Calculated properties

With HSE06, we obtain for hexagonal PbIr [P63/mmc] a volume of 20.7 Å^3/atom. As measured, it has a volume of 19.21 Å³/atom (diffraction).
With HLE17, we obtain for CaPS3 [R-3] a theoretical energy band gap of 3.39 eV.
Calculations on trigonal AlIn2NAs2 [P-3m1] with PET-OMAD-S (machine-learned potential) yield a volume of 17.6 Å^3/atom.
Calculations on monoclinic GaAl2InSb3As [Pm] (ε_biax = +2% in the (001) plane) with HSE03 (remark: doubtful: the gap is so narrow that the bands may be crossed or inverted) yield a theoretical direct band gap of 0.132 eV.
With r²SCAN, we obtain for HfTiAg3 [P4mm] (remark: doubtful: it includes the strain energy of another functional's geometry) an E_f of -0.01 eV/atom.
Calculations on tetragonal Ga2Fe2RhIrHf2 [P-4m2] with TPSS yield a theoretical energy band gap of 0.00 eV.
With r2SCAN+D3(BJ), we obtain for orthorhombic VOBr2 [Immm] (ferromagnetic) a volume of 20.8 Å^3/atom.
Calculations on orthorhombic InNiSr [Pnma] with LDA (remark: doubtful: it includes the strain energy of another functional's geometry) yield an E_f of -0.27 eV/atom.
With GGA-PBEsol, we obtain for rhombohedral VBaF6 [R-3] a maximum local spin moment of 0.954 Bohr magnetons.
Calculations on orthorhombic AlMg2Si2 [Immm] with HSE06 yield an average DOS within approximately ±0.2 eV of the Fermi level of 0.281 states/eV per atom.
Calculations on rhombohedral CdHgSTe [R3m] (ε_biax = -2% in the (0001) plane) with r²SCAN yield an a-axis length of 4.333 Å, a unit cell dimension c of 22.00 Å, a volumetric mass density of 6.580 g/cm3, an average nearest-neighbour interatomic distance of 2.611 Å, a shortest Hg nearest-neighbour distance of 2.628 Å and a longest center-to-vertex distance in the Hg coordination polyhedron of 2.815 Å.
Calculations on tetragonal AlGa2As3 [I-4m2] (ε_biax = +1.2% in the (001) plane) with GGA-PBEsol yield a volume of 23.1 Å^3/atom.